Simulation summary

HSE06+D3 gives CsCl-type CsAu (Pm-3m) a formation energy of -0.18 eV per atom.
HSE06 predicts that hexagonal P4O10 (R3c) has a calculated E_gap of 7.81 eV. In experiments on P4O10 (amorphous), the optical gap is 8.6 eV (UV absorption edge).
SCAN gives covellite CuS (remark: without LO-TO splitting) a top zone-centre optical mode of 446 cm-1. In the lab, CuS (hexagonal, P63/mmc) shows a highest zone-centre phonon of 474 cm⁻¹ (film, Raman spectroscopy).
RPBE predicts that phenakite-type Li2MoO4 has a total (electronic + ionic) dielectric constant of 5.8. In experiments on it, the static permittivity is 5.5 (ceramic, microwave frequency, sintered at 540 C).
HSE06 predicts that RuGa2 (Fddd) has a calculated min. direct gap of 1.51 eV.
PBE predicts that K2CuIn3Se6 (C2/c) has a lattice parameter a of 11.714 Å, a b-axis length of 11.732 Å, a unit-cell edge length c of 21.876 Å and a β angle of 97.84 deg.
HSEsol predicts that Tl2S (R3) has a formation energy of -0.34 eV per atom. Experiment gives Tl2S (R-3) a formation enthalpy of -22.7 kcal/mol (298 K).
HSEsol gives tetragonal BiOBr a calculated E_gap of 3.05 eV. Experiment gives it a band gap of 2.8 eV (matlockite (PbFCl type), approximate).
r²SCAN, with HSE06's ε∞ predicts that CdCr2S4 thiospinel has a total (electronic + ionic) dielectric constant of 10.3. Experimentally, it has a static permittivity of 9.66 (spinel, 79 K).
MS2 gives 2-MnP4 (P-1) a magnetic moment of 0.00 μB per atom.
r²SCAN+U predicts that FeSb2O4 (P42/mbc) (remark: with HSE06's ε∞) has a highest zone-centre mode frequency (LO/TO splitting included) of 731 cm-1.
MS2 gives cubic Laves phase LaAl2 (Fd-3m) an elastic stiffness constant C33 of 150 GPa, an elastic stiffness constant C44 of 42.4 GPa and an elastic stiffness constant C66 of 42.4 GPa.